Calculated properties

Measurements on MgH2 (alpha, rutile type, P42/mnm) find a refractive index of 1.96 (at 589.3 nm, along c, optical measurement). Calculations on cotunnite-type MgH2 with LDA yield an average ε_∞ of 6.048 and a long-wavelength index of refraction (isotropic average) of 2.459.
Measurements on NiB (Cmcm) find a volume of 8.02 Å³/atom (diffraction). With PET-OMat-S (machine-learned potential), we obtain for NiB [Cmcm] a mean atomic volume of 8.0 Å³/atom.
With r2SCAN+rVV10, we obtain for tetragonal ZnCdPbO3 [P4mm] a N(E) within ~0.4 eV of E_F of 0.043 states/eV per atom.
Calculations on NbAlN2 [P-3m1] with r²SCAN yield a lowest zone-center optical phonon frequency (negative if imaginary) of 215.8 cm⁻¹.
Measurements on SrRuO3 (orthorhombic) at ambient pressure find a saturation moment per atom of 0.28 μB (low temperature). With PBEsol, we obtain for cubic SrRuO3 (at 5 GPa) a net spin moment of 0.26 μB/atom.
Calculations on orthorhombic Cu2TeBr2 [Pmmm] with LDA yield a mean atomic volume of 27.3 Å³/atom.
With rigid-ion Morse (force field), we obtain for tetragonal Zn2TiSiO6 [P4/mmm] (remark: without LO-TO splitting) a highest Γ-point phonon frequency of 915 cm⁻¹.
Calculations on a two-dimensional crystal of PdTaNbSe6 (lattice parameters set to PdTaNbS6 values) with PBEsol yield a WF of 5.11 eV.
Calculations on trigonal RuCoNiGe6 [P3m1] with r²SCAN yield a N(E) within ~0.2 eV of E_F of 0.418 states/eV per atom.
With PBEsol, we obtain for a two-dimensional crystal of W2MoS4Se2 (isotropic in-plane strain of -1.5%) a calculated lowest direct band-gap energy E_dir of 1.902 eV.
With MACE-MPA-0 (machine-learned potential), we obtain for tetragonal Ge3ZrPtS7 [I4mm] (remark: without LO-TO splitting) a highest Γ-point phonon frequency of 428 cm⁻¹.
Calculations on orthorhombic In3GaP4 [Cmmm] with r²SCAN (remark: without LO-TO splitting) yield a highest Γ-point phonon frequency of 290 cm⁻¹.
Calculations on hexagonal AlB5N6 [P-6m2] (at 1 GPa) with PBE+D3(BJ) yield a ΔV/V of -2.939 %.
Calculations on trigonal HfZrVO6 [P3m1] with PW91 yield a net spin moment of 0.11 μB/atom.
Calculations on monoclinic SnSiO4 [P2] (ε_[010] = +1.5%, uniaxial) with PBE (remark: doubtful) yield a directionally averaged hole effective mass (harmonic mean) of 5.542 m_e.
Calculations on orthorhombic PdCoGe2 [Pmn21] with rSCAN (remark: doubtful: it includes the strain energy of another functional's geometry) yield a ΔH_f of -0.21 eV per atom.